| Crystal | Space group | System | Theory | Remark | Result | experimental value |
|---|---|---|---|---|---|---|
| Au | - | +3% uniaxial strain parallel to [001] | WC | - | DOS within ~0.2 eV of E_F 0.289 states/eV per atom; mean Fermi speed 13.26 10⁵ m/s; Drude plasma energy ħω_p averaged over directions 8.851 eV; in-plane Drude plasma frequency 8.850 eV; Drude plasma energy ħω_p along the c axis 8.852 eV; ⟨ρλ⟩ (orientational average) 8.430 10⁻¹⁶ Ω m² | unstrained Au (Fm-3m): plasma energy = 8.9 eV (Drude fit with constant interband permittivity), plasma energy = 9.02 eV (Drude fit to measurements, epsilon infinity taken as 1), plasma energy = 8.7 eV |
| orthorhombic Y2Si | No. 63 | - | PBEsol | - | DOS within ~0.2 eV of E_F 0.674 states/eV per atom; Drude plasma energy ħω_p averaged over directions 1.733 eV; ⟨ρλ⟩ (orientational average) 44.98 10⁻¹⁶ Ω m² | - |
| hexagonal Zr3Cu2NiGa3 | No. 189 | - | PBEsol | - | DOS within ~0.2 eV of E_F 0.491 states/eV per atom; Voigt–Reuss–Hill shear modulus 77.84 GPa; E_Hill 197.9 GPa; elastic tensor component C11 234.1 GPa; elastic tensor component C12 84.33 GPa; elastic tensor component C13 114.1 GPa | - |
| cubic Mo3Pd | No. 223 | - | r2SCAN | - | DOS within ~0.2 eV of E_F 0.957 states/eV per atom | - |
| trigonal VWSi2C4 | No. 156 | in the unit cell of NbWSi2C4 | r2SCAN | - | DOS within ~0.2 eV of E_F 0.315 states/eV per atom | - |
| HfMoS3Te | P3m1 | at 2 GPa | HSE12s | - | DOS within ~0.2 eV of E_F 0.434 states/eV per atom | - |
| monoclinic Rh2Co3Ni | No. 12 | +2% uniaxial strain parallel to [001] | r²SCAN+rVV10 | - | DOS within ~0.2 eV of E_F 0.845 states/eV per atom; spin polarization near E_F -58.14 %; largest local spin magnetic moment μ_spin 2.095 Bohr magnetons | - |
| cubic Zr6PtZn | No. 200 | - | PBEsol | - | DOS within ~0.2 eV of E_F 1.271 states/eV per atom; Voigt–Reuss–Hill shear modulus 38.79 GPa; E_Hill 105.2 GPa; elastic tensor component C11 206.0 GPa; elastic tensor component C12 79.50 GPa; elastic tensor component C44 27.65 GPa | - |
| PtPbBiO6 | P312 | +2.4% biaxial strain in the (0001) plane | r²SCAN+rVV10 | - | DOS within ~0.2 eV of E_F 0.318 states/eV per atom | - |
| rhombohedral LaPdAuAg | No. 160 | - | r²SCAN+SOC | - | DOS within ~0.2 eV of E_F 0.387 states/eV per atom; mean Fermi speed 5.559 10⁵ m/s | - |
| NbWRhCu | Pmm2 | - | PBEsol | - | DOS within ~0.2 eV of E_F 0.633 states/eV per atom; mean Fermi speed 4.277 10⁵ m/s; Drude plasma energy ħω_p averaged over directions 5.135 eV; ⟨ρλ⟩ (orientational average) 9.607 10⁻¹⁶ Ω m² | - |
| trigonal B4NP2Sb | No. 156 | - | r2SCAN | - | DOS within ~0.2 eV of E_F 0.109 states/eV per atom | - |
| tetragonal Ni4Zn3Al | No. 139 | pressure: 2.5 GPa | HSE06 | - | DOS within ~0.2 eV of E_F 0.268 states/eV per atom | - |
| hexagonal EuAuGe | No. 187 | - | M06-SX | doubtful | DOS within ~0.2 eV of E_F 0.178 states/eV per atom | - |
| cubic ZrMoV4 | No. 216 | - | HSE06 | - | DOS within ~0.2 eV of E_F 1.071 states/eV per atom; elastic tensor component C11 160.1 GPa; elastic tensor component C12 218.3 GPa; elastic tensor component C44 23.44 GPa | - |
| orthorhombic LaPd4Pt | No. 65 | - | HSE12s+SOC | - | DOS within ~0.2 eV of E_F 0.485 states/eV per atom | - |
| rhombohedral B3Al2P4As | No. 160 | - | r²SCAN+D4 | - | DOS within ~0.2 eV of E_F 0.078 states/eV per atom | - |
| trigonal AgCu4Al3 | No. 156 | - | AM05 | - | DOS within ~0.2 eV of E_F 0.309 states/eV per atom | - |
| TaHfWMo | F-43m | - | r2SCAN | - | DOS within ~0.2 eV of E_F 1.122 states/eV per atom; mean Fermi speed 5.667 10⁵ m/s; Drude plasma energy ħω_p averaged over directions 8.068 eV; ⟨ρλ⟩ (orientational average) 5.095 10⁻¹⁶ Ω m² | - |
| BaPtCd3 | I4mm | on the lattice of BaPtIn3 | r2SCAN | - | DOS within ~0.2 eV of E_F 0.505 states/eV per atom | - |
| V6PtNi | Pm-3 | - | HSE12 | - | DOS within ~0.2 eV of E_F 0.792 states/eV per atom | - |
| MnGa2Al6 | P-62m | - | r²SCAN-L | - | DOS within ~0.2 eV of E_F 0.346 states/eV per atom | - |
| orthorhombic PdNiAuIn | No. 47 | - | PBEsol | - | DOS within ~0.2 eV of E_F 0.274 states/eV per atom; Voigt–Reuss–Hill shear modulus 64.11 GPa; E_Hill 170.7 GPa; isotropic Poisson ratio (VRH) 0.331; longitudinal acoustic velocity (polycrystalline average) 4.423 km/s; v_t (polycrystal) 2.223 km/s | - |
| rhombohedral CdSnAsSb | No. 160 | uniaxially strained by +4.5% along [0001], zero transverse strain | rSCAN | - | DOS within ~0.2 eV of E_F 0.051 states/eV per atom; E(ε) − E(0) 12.60 meV atom⁻¹; σ (uniaxial, tension positive) 2.675 GPa | - |
| tetragonal HfAu4Zn3 | No. 123 | - | N12 | - | DOS within ~0.2 eV of E_F 0.419 states/eV per atom | - |
| tetragonal Zn4Si | No. 87 | - | BLYP | - | DOS within ~0.2 eV of E_F 0.352 states/eV per atom | - |
| trigonal ordered Mo0.5W1.5Ta | No. 164 | - | LDA | - | DOS within ~0.2 eV of E_F 0.448 states/eV per atom | - |
| gupeiite (Fe3Si) | - | -1.6% uniaxial strain parallel to [001] | LDA (VWN) | - | DOS within ~0.2 eV of E_F 0.930 states/eV per atom; mean Fermi speed 2.150 10⁵ m/s; spin polarization near E_F 3.68 %; largest local spin magnetic moment μ_spin 2.487 Bohr magnetons | unstrained Fe3Si (Fm-3m): ordered moment = 2.2 μB (for Fe) |
| cubic TiAgCu4 | No. 216 | strained +4.5% in shear between [001] and [110] | TM | - | DOS within ~0.2 eV of E_F 0.676 states/eV per atom | - |
| cubic MnNb | No. 221 | - | MS2 | - | DOS within ~0.2 eV of E_F 0.316 states/eV per atom; mean Fermi speed 7.039 10⁵ m/s | - |
| orthorhombic PtNiB2 | No. 31 | in the unit cell of CoNiB2 | PBEsol | - | DOS within ~0.2 eV of E_F 0.338 states/eV per atom | - |
| C49 HfSi2 | Cmcm | at 16 GPa | r²SCAN+SOC | - | DOS within ~0.2 eV of E_F 0.167 states/eV per atom | - |